DFT results

Formula & Symmetry & Theory & Result & experiment \\
\hline
InGaTeO6 & P312 & a fit to the RPA's screening (on r²SCAN's bands) & screening wave vector 1.46 Å⁻¹ & - \\
CaMg3CdB & P-3m1 & r²SCAN & volume 20.8 Å³/atom & - \\
Tl2SnS3 & C2/m & r²SCAN, of the electrons alone, at long wavelengths & birefringence 0.105; refractive index (RI) 2.756 & - \\
Ta4NiBeH & I222 & r²SCAN & formation enthalpy -0.21 eV atom⁻¹ & - \\
Be2VO3F3 & C2 & r²SCAN & formation enthalpy -3.02 eV atom⁻¹ & - \\
Tl2Bi2TeSe3 & R3m & HSE06 & computed Eg 0.64 eV & - \\
Nb5Ga3 & I4/mcm & r²SCAN & formation enthalpy -0.41 eV atom⁻¹ & formation enthalpy -212 kJ/mol (give or take 0.018, by direct synthesis calorimetry) \\
Ca2ScNbO6 & C2/m & r²SCAN, of the electrons alone, at long wavelengths & refractive index (RI) 2.127; birefringence 0.015 & - \\
tsumoite (BiTe) & - & r²SCAN & magnetization M 0.00 μB per atom & - \\
AgLaOS & P4/nmm & r²SCAN+rVV10 & computed Eg 1.77 eV & - \\
NaB3O5 & Pnma & r²SCAN+rVV10 & formation enthalpy -2.55 eV atom⁻¹ & Na2B6O10 (phase not stated): formation enthalpy -1101.4 kcal/mol (298 K) \\
NaCaSb & P4/nmm & r²SCAN & computed minimum direct energy gap 1.51 eV & - \\